Simulation summary

Crystal & Space group & Case & experiment & Theory & Result \\
\hline
Cr1 Mo2 N4 W1 & P3m1, no. 156 & -1.5% uniaxial strain along [0001] & - & DFT-PBEsol & lattice constant a 2.804 Å; lattice constant c 10.96 Å; density 10.76 g/cm³; mean distance to the nearest neighbour 2.094 Å; shortest distance from Cr to its first shell of neighbours 2.028 Å; longest distance from Cr to its first shell of neighbours 2.047 Å \\
Se1 Te7 W4 & Pm, no. 6 & - & - & rVV10 & lattice constant a 6.173 Å; lattice constant b 3.565 Å; lattice constant c 14.18 Å; density 9.088 g/cm³; mean distance to the nearest neighbour 2.720 Å; β of the conventional cell 90.03 ° \\
Br4 Co1 Cr3 S4 & - & isolated sheet & - & DFT-PBEsol & lattice constant a 4.593 Å; lattice constant b 6.890 Å; mean distance to the nearest neighbour 2.347 Å; height between the outermost atoms 5.567 Å; shortest distance from Br to its first shell of neighbours 2.407 Å; longest distance from Br to its first shell of neighbours 2.488 Å \\
Fe4 Ni3 Pt1 & C2/m, no. 12 & - & - & DFT-PBE & lattice constant a 8.165 Å; lattice constant b 3.625 Å; lattice constant c 7.239 Å; density 10.28 g/cm³; mean distance to the nearest neighbour 2.508 Å; β of the conventional cell 116.3 ° \\
Au3 Ni3 Sn2 & R3m, no. 160 & at 20 GPa & - & DFT-PBEsol & lattice constant a 4.280 Å; lattice constant c 21.29 Å; density 14.82 g/cm³; mean distance to the nearest neighbour 2.561 Å; mean distance from the Au site to its 8 nearest neighbours 2.654 Å \\
Al2 Ga2 O8 Sn1 & C2/m, no. 12 & +2% biaxial strain in the (001) plane & - & DFT-PBEsol & lattice constant a 12.11 Å; lattice constant b 3.100 Å; lattice constant c 9.446 Å; density 4.964 g/cm³; mean distance to the nearest neighbour 1.885 Å; shortest distance from Al to its first shell of neighbours 1.893 Å \\
Ba3 O9 Ti2 Zr1 & P4mm, no. 99 & - & - & DFT-PBEsol & lattice constant a 4.064 Å; lattice constant c 12.17 Å; density 6.138 g/cm³; mean distance to the nearest neighbour 2.151 Å; shortest distance from O to its first shell of neighbours 1.873 Å; longest distance from O to its first shell of neighbours 2.069 Å \\
Ni3Zn2Al & P4/mmm & - & - & DFT-PBE & lattice constant a 2.769 Å; lattice constant c 9.447 Å; density 7.651 g/cm³; mean distance to the nearest neighbour 2.497 Å \\
SbSI & P21/m & -0.5% uniaxial strain along [100] & unstrained SbSI (phase not stated): density = 5250 kg/m³ (273 K) & PBE+D3(BJ) & lattice constant a 9.251 Å; lattice constant b 4.050 Å; lattice constant c 10.11 Å; density 4.922 g/cm³; mean distance to the nearest neighbour 2.724 Å; shortest distance from I to its first shell of neighbours 3.116 Å \\
B2 K2 Mn1 O6 & R-3m, no. 166 & - & - & PBE+U & lattice constant a 5.107 Å; lattice constant c 17.58 Å \\
Sb1 Sn2 Ti2 Y1 & P4mm, no. 99 & at 2 GPa & - & DFT-PBE & lattice constant a 4.241 Å; lattice constant c 8.065 Å; density 6.224 g/cm³; mean distance to the nearest neighbour 2.958 Å; mean distance from the Sn site to its first shell of neighbours 2.982 Å \\
MgHfZr2 & Pmm2 & at 6 GPa & - & DFT-PBEsol & lattice constant a 3.000 Å; lattice constant b 5.070 Å; lattice constant c 5.391 Å; density 7.801 g/cm³; mean distance to the nearest neighbour 3.000 Å; shortest distance from Zr to its first shell of neighbours 3.000 Å \\
WCrB8 & C2/m & +3.6% biaxial strain in the (001) plane & - & DFT-PBE & lattice constant a 7.744 Å; lattice constant b 3.031 Å; lattice constant c 7.340 Å; density 6.282 g/cm³; mean distance to the nearest neighbour 1.862 Å; shortest distance from B to its first shell of neighbours 1.775 Å \\
In6 Se7 & P2$_{1}$/m, no. 11 & -0.75% biaxial strain in the (100) plane & In6 Se7 (P21/m): a = 9.433 Å (on the paper's own axes) & DFT-PBEsol & lattice constant a 9.460 Å; lattice constant b 4.039 Å; lattice constant c 17.37 Å; density 6.317 g/cm³; mean distance to the nearest neighbour 2.718 Å; shortest distance from Se to its first shell of neighbours 2.654 Å \\
Ba1 K2 Mg1 O8 P2 & P-3m1, no. 164 & -1.5% biaxial strain in the (0001) plane & - & DFT-r2SCAN & lattice constant a 5.344 Å; lattice constant c 7.266 Å; density 3.972 g/cm³; mean distance to the nearest neighbour 1.827 Å; shortest distance from Mg to its first shell of neighbours 2.084 Å; longest distance from Mg to its first shell of neighbours 2.084 Å \\
Co3 Ge2 Si1 Ti3 & P-6, no. 174 & -2% biaxial strain in the (0001) plane & - & DFT-PBEsol & lattice constant a 5.914 Å; lattice constant c 3.799 Å; density 7.127 g/cm³; mean distance to the nearest neighbour 2.377 Å; shortest distance from Si to its first shell of neighbours 2.254 Å; longest distance from Si to its first shell of neighbours 2.558 Å \\
Co2 Cr1 Fe3 O8 & R-3m, no. 166 & -0.75% biaxial strain in the (0001) plane & - & DFT-PBE & lattice constant a 5.805 Å; lattice constant c 14.79 Å; density 5.373 g/cm³; mean distance to the nearest neighbour 1.927 Å; shortest distance from Fe to its first shell of neighbours 2.020 Å; longest distance from Fe to its first shell of neighbours 2.050 Å \\
Cu1 Rh1 & Cmmm, no. 65 & at 3 GPa & - & DFT-r2SCAN & lattice constant a 2.680 Å; lattice constant b 4.443 Å; lattice constant c 4.321 Å; density 10.75 g/cm³; mean distance to the nearest neighbour 2.542 Å; shortest distance from Cu to its first shell of neighbours 2.542 Å \\
Bi2 Sb2 Se3 Te3 & Cm, no. 8 & at 1.5 GPa & - & PBE+D3(BJ) & lattice constant a 19.32 Å; lattice constant b 4.169 Å; lattice constant c 7.223 Å; density 7.372 g/cm³; mean distance to the nearest neighbour 2.906 Å; shortest distance from Bi to its first shell of neighbours 2.854 Å \\
Al5 In1 N6 & P3m1, no. 156 & at 5 GPa & - & DFT-PBEsol & lattice constant a 3.148 Å; lattice constant c 15.33 Å; density 4.214 g/cm³; mean distance to the nearest neighbour 1.893 Å; shortest distance from N to its first shell of neighbours 1.861 Å; longest distance from N to its first shell of neighbours 2.046 Å \\
Al5As4Sb & R3m & +1.6% uniaxial strain along [0001] & - & DFT-PBEsol & lattice constant a 4.071 Å; lattice constant c 50.91 Å; density 3.793 g/cm³; mean distance to the nearest neighbour 2.494 Å; shortest distance from As to its first shell of neighbours 2.479 Å; longest distance from As to its first shell of neighbours 2.489 Å \\
Ta2Nb4CN2 & C2 & -1% uniaxial strain along [001] & - & DFT-r2SCAN & lattice constant a 5.351 Å; lattice constant b 9.274 Å; lattice constant c 4.898 Å; density 10.57 g/cm³; mean distance to the nearest neighbour 2.162 Å; shortest distance from Nb to its first shell of neighbours 2.166 Å \\
C1 Si9 & I-4, no. 82 & - & - & DFT-r2SCAN & lattice constant a 8.221 Å; lattice constant c 5.223 Å; density 2.491 g/cm³; mean distance to the nearest neighbour 2.134 Å; shortest distance from Si to its first shell of neighbours 1.942 Å; longest distance from Si to its first shell of neighbours 2.361 Å \\
B2 ZrRu & - & - & a = 3.25 Å (diffraction) & DFT-PBE & lattice constant a 3.265 Å; density 9.172 g/cm³; mean distance to the nearest neighbour 2.828 Å; shortest distance from Zr to its first shell of neighbours 2.828 Å; longest distance from Zr to its first shell of neighbours 2.828 Å \\